{"formula": "cubic TiS₂", "lab value": "TiS2 (C2/m): volume = 39.12 Å³/atom (diffraction)", "xc": "DFT-PBEsol", "mean atomic volume [Å^3/atom]": 18.5}
{"formula": "zinc-blende AlP", "sg": "F-43m", "case": "+0.5% biaxial strain in the (110) plane", "xc": "SevenNet-0 (machine-learned potential)", "mean atomic volume [Å^3/atom]": 21.0}
{"formula": "CaCo₂Si₂", "sg": "I4/mmm, tetragonal", "xc": "DFT (r2SCAN)", "mean atomic volume [Å^3/atom]": 14.8}
{"formula": "Ag₂O", "sg": "P4₂/mnm, tetragonal", "lab value": "Ag2O (Pn-3m): volume = 17.50 Å³/atom (diffraction)", "xc": "r2SCAN-L", "mean atomic volume [Å^3/atom]": 16.1}
{"formula": "Zn₃Sc₂Os", "sg": "P4/mmm, tetragonal", "xc": "DFT-PBEsol", "mean atomic volume [Å^3/atom]": 16.2}
{"formula": "C₃IN", "sg": "P2₁/m, monoclinic", "case": "at 1.5 GPa", "xc": "r2SCAN+D3(BJ)", "mean atomic volume [Å^3/atom]": 18.7}
{"formula": "SrCu₅", "sg": "F4̄3m, cubic", "lab value": "SrCu5 (P6/mmm): volume = 16.21 Å³/atom (diffraction)", "xc": "DFT-PBEsol", "mean atomic volume [Å^3/atom]": 14.9}
{"formula": "In₂NP", "sg": "Pmn2₁, orthorhombic", "xc": "DFT-PBEsol", "mean atomic volume [Å^3/atom]": 19.8}
{"formula": "Ba₂Cd₂As₂O", "sg": "I4/mmm, tetragonal", "xc": "DFT-PBEsol", "mean atomic volume [Å^3/atom]": 25.0}
{"formula": "Ba₂SrSO₆", "sg": "Fm3̄m, cubic", "xc": "DFT-PBEsol", "mean atomic volume [Å^3/atom]": 13.5}
{"formula": "BiSbAlS₄Br", "sg": "Cm, monoclinic", "xc": "SevenNet-l3i5+D3(BJ) (machine-learned potential)", "mean atomic volume [Å^3/atom]": 22.8}
{"formula": "CdSiAsP", "sg": "I2₁2₁2₁, orthorhombic", "xc": "DFT (r2SCAN)", "mean atomic volume [Å^3/atom]": 22.5}
{"formula": "CsInO2", "sg": "R-3m", "xc": "DFT (r2SCAN)", "mean atomic volume [Å^3/atom]": 17.0}
{"formula": "Hg₂BeSeTe₂", "sg": "Imm2, orthorhombic", "case": "at 3 GPa", "xc": "OFR2", "mean atomic volume [Å^3/atom]": 26.7}
{"formula": "Nb5Ga", "sg": "P2/m", "xc": "optB88-vdW", "mean atomic volume [Å^3/atom]": 17.6}
{"formula": "Ba4BiP3O10", "sg": "P1", "xc": "DFT-PBEsol", "mean atomic volume [Å^3/atom]": 17.2}